DFT results

R-phase bismuth iron oxide, [0001]–[112̄0] shear strain: +3.6% | r²SCAN | largest local magnetic moment (spin contribution): 3.874 Bohr magnetons | strain-induced change in total energy: 1.663 meV atom⁻¹ | stress in shear: 1.193 GPa; vs experiment: unstrained BiFeO3 (rhombohedrally distorted perovskite, R3c): ordered moment = 4.11 μB (single crystal, for Fe)
CaFeOS (Cmc2₁) | HSE | largest local magnetic moment (spin contribution): 3.535 Bohr magnetons
ScFeCr₂O₆ (R3) | HSE (remark: not the ground state) | largest local magnetic moment (spin contribution): 4.232 Bohr magnetons
NdPt₂Zn₃ (P6/mmm) | rMS-RPBEl | largest local magnetic moment (spin contribution): 2.913 Bohr magnetons
SrCrF₄ (I4/mcm), ferromagnetic order | r²SCAN | largest local magnetic moment (spin contribution): 3.731 Bohr magnetons
Rb₃ErV₂O₈ (P3̄m1) | r²SCAN (remark: not the ground state) | largest local magnetic moment (spin contribution): 2.928 Bohr magnetons
NdNi₄Cu (Cmmm) | GGA-PBEsol | largest local magnetic moment (spin contribution): 2.918 Bohr magnetons
HgMn₃Se₃Te (P3m1), ferromagnetic order | r2SCAN+rVV10 | largest local magnetic moment (spin contribution): 4.556 Bohr magnetons
CaMnSb2 (P4/nmm) | GGA-PBEsol | largest local magnetic moment (spin contribution): 3.440 Bohr magnetons
TlCoCl₃ (thallium cobalt trichloride) (P6₃/mmc), magnetic moments in a 90° spiral | AM05 | largest local magnetic moment (spin contribution): 2.364 Bohr magnetons | total energy relative to the calculation initialised with parallel magnetic moments: 45.38 meV per Co atom
TaMnCo₂ (P4/mmm), up-up-down spin configuration | GGA-PBEsol | largest local magnetic moment (spin contribution): 1.733 Bohr magnetons | average DOS within approximately ±0.4 eV of the Fermi level: 1.144 states/eV per atom | spin polarization around the Fermi energy: -2.99 %
UO₂Br (Cmcm) | vdW-DF2 | largest local magnetic moment (spin contribution): 1.069 Bohr magnetons
MnTiF₆ (manganese fluorotitanate) (R3̄) | BLYP | largest local magnetic moment (spin contribution): 4.475 Bohr magnetons
Ba₃Fe₂PbO₉ (P3̄m1) | HSE | largest local magnetic moment (spin contribution): 3.750 Bohr magnetons
Rh2O3(II)-type Fe2O3 (Pbcn) | HSE | largest local magnetic moment (spin contribution): 4.258 Bohr magnetons; vs experiment: Fe2O3 (α, R-3c): ordered moment = 4.9 μB (for Fe)
NaAgBaCoV₂O₈ (P3m1) | HSE | largest local magnetic moment (spin contribution): 2.734 Bohr magnetons